PBEsol run on AlCuCo (space group No. 156), cell parameters taken from CoAgAl finished: density of states within about 0.2 eV of the Fermi level = 0.944 states/eV per atom, mean Fermi velocity = 2.385 10⁵ m/s, spin polarisation near the Fermi level = -54.39 %, largest spin moment on one atom = 1.322 μB
GW (G₀W₀@PBE) run on Li2PbHfSe4 (space group Pmm2), at 2 GPa finished: calculated smallest direct gap = 1.152 eV
PBE run on InCu2ScO4 (space group No. 10), ε_biax = +1% in the (001) plane (remark: doubtful) finished: hole mass (harmonic mean over directions) = 3.930 m_e
PBE+U run on VCsSiO4 (space group No. 173) finished: formation energy = -2.74 eV per atom
EAM (force field) run on Ta4Co7Cu (space group C2/m), +0.5% biaxial strain in the (100) plane finished: energy relative to the unstrained cell = 0.629 meV/atom, mean in-plane stress, positive in tension = 1.517 GPa
PBE run on GaInAs2 (space group No. 115), cell parameters taken from InGaP2 finished: mean electron effective mass = 0.03 electron masses
MACE-MPA-0 (machine-learned potential) run on α-aluminum(III) oxide (space group No. 167) finished: formation energy = -3.17 eV per atom [experimental value: formation enthalpy = -1675.7 kJ/mol (corundum, single crystal, 298.15 K, combustion calorimetry)]
PBE run on Al8P7As (space group No. 25) finished: formation energy = -0.61 eV per atom
PBEsol run on Al2FeRu (space group No. 123), at 2 GPa finished: density of states within about 0.2 eV of the Fermi level = 0.931 states/eV per atom, mean Fermi velocity = 3.503 10⁵ m/s, spin polarisation near the Fermi level = -46.56 %
PBE0@PBE run on byströmite (magnesium antimonate), under biaxial strain of +3% in the (001) plane, other dimensions fixed finished: calculated smallest direct gap = 2.999 eV [experimental value: unstrained MgSb2O6 (P42/mnm): optical gap = 4.3 eV (powder, optical)]
LDA run on AlPt4Ti (space group No. 216) finished: density of states within about 0.2 eV of the Fermi level = 0.729 states/eV per atom
LAK run on BiMnRb (space group No. 129) finished: volume = 35.7 Å³ per atom